Compound & Symmetry & System & experiment & Method & Remark & Result \\
\hline
tetragonal Co2ZrSi2(100) surface & I4/mmm, No. 139 & 3.7-Å-thick slab & - & MACE-MPA-0 (machine-learned potential) & - & surface energy 2.30 J/m2 \\
Co2FeSi & Fm-3m & - & a = 5.658 Å (L2_1) & DFT-PBEsol & - & lattice constant a 5.566 Å; density 7.774 g/cm³; mean distance to the nearest neighbour 2.410 Å; shortest distance between two atoms 2.410 Å \\
Li4OI2 & - & neutral iodine-site vacancy in a sheet, cell size N_atoms = 28 & - & DFT-PBEsol & doubtful & net spin moment of the cell 0.111 μB; largest spin moment on one atom 0.001 μB \\
cubic ordered InAs0.25P0.75 & P-43m, No. 215 & - & - & PBE+D3(BJ) & - & volume 26.5 Å³/atom \\
t-hafnia(100) surface & - & 3.6-Å-thick slab & HfO2 (phase not stated): electron affinity 2.5 eV & PW91 & - & electron affinity 2.23 eV \\
trigonal TiMo3S4Te4 & P3m1, No. 156 & neutral tellurium-site vacancy (site 1 of 4), cell size N_atoms = 36 & - & PBE+D3(BJ) & - & density of states within about 0.4 eV of the Fermi level 0.306 states/eV per atom \\
monoclinic ordered Sn0.25Ge0.75S0.5Se0.5 & Pm, No. 6 & - & - & rVV10 & - & calculated smallest direct gap 1.149 eV \\
tetragonal ordered MgS0.6Te0.4(100) surface & I-4m2, No. 119 & 6.4-Å-thick slab & - & hybrid DFT (HSE06) & - & electron affinity 2.99 eV \\
rhombohedral Hf2Zr2MoC5 & R-3m, No. 166 & neutral hafnium-site vacancy, 30-atom cell, μi = μi(pure element) & - & DFT-PBE & doubtful: it includes the strain energy of another functional's geometry & defect formation energy 7.77 eV \\
PtCu2 & P-3m1 & - & - & DFT-PBE & - & volume 13.4 Å³/atom \\
trigonal ordered Cd0.5Zn0.5S0.5Se0.5 & P3m1, No. 156 & neutral cadmium antisite on the sulfur site, cell size N_atoms = 36 & - & DFT-PBEsol & doubtful & net spin moment of the cell 0.249 μB; largest spin moment on one atom 0.015 μB \\
orthorhombic BaSrTiNbO6 & Pmmm, No. 47 & - & - & rSCAN & - & density of states within about 0.4 eV of the Fermi level 0.222 states/eV per atom \\
cubic Fe5Co3 & Im-3m, No. 229 & neutral cobalt-site vacancy, cell size N_atoms = 32 & - & DFT-PBEsol & doubtful & density of states within about 0.4 eV of the Fermi level 0.673 states/eV per atom \\
BaTaS3 & P63/mmc & neutral Ta vacancy, 30-atom cell, from the pure elements & - & DFT-PBE & - & defect formation energy 1.87 eV \\
cubic SrPt2 & Fd-3m, No. 227 & neutral platinum-site vacancy, cell size N_atoms = 24 & - & DFT (r2SCAN) & - & density of states within about 0.4 eV of the Fermi level 0.503 states/eV per atom \\
monoclinic HfSnGeSi3N8 & Pm, No. 6 & - & - & HSE06@PBE & - & calculated band gap 3.24 eV \\
anatase-type zirconium dioxide(110) surface & - & 7.1-Å-thick slab & bulk ZrO2 (monoclinic, P21/c): band gap 5.83 eV (direct) & hybrid DFT (HSE06) & - & calculated band gap 4.79 eV \\
Si3C & - & (11-20)-oriented film, ~8 Å thick, outermost Si replaced by Ge & - & revPBE & - & work function 4.27 eV \\
paraguanajuatite (bismuth(III) selenide) & - & - & volume 28.38 Å³/atom (diffraction) & PBE+D3(BJ) & - & volume 28.2 Å³/atom \\
YPb3 & Pm-3m & (111) surface, 11.3 Å film & - & DFT-PBE & - & work function 3.71 eV \\
GeBi2Te4 & - & two-dimensional (2D) nanosheet, at an in-plane biaxial strain of +3% & - & hybrid DFT (HSE06) & doubtful: the step to a band edge, which was taken from another method's bands, may not hold here & calculated widest gap near the Fermi level 0.336 eV; calculated gap between filled and empty levels 0.336 eV \\
monoclinic ordered InSe0.5S0.5 & Pm, No. 6 & two-dimensional (2D) nanosheet, 2-layer slab & - & r²SCAN+rVV10 & - & electron affinity 4.47 eV \\
monoclinic Pd2Au3CuSbSi3 & Pm, No. 6 & - & - & LAK & - & density of states within about 0.4 eV of the Fermi level 0.335 states/eV per atom \\
CuNi3 & Pm-3m & (111) surface, 10.1 Å film & - & WC & doubtful & density of states within about 0.2 eV of the Fermi level 1.404 states/eV per atom; spin polarisation near the Fermi level -66.62 % \\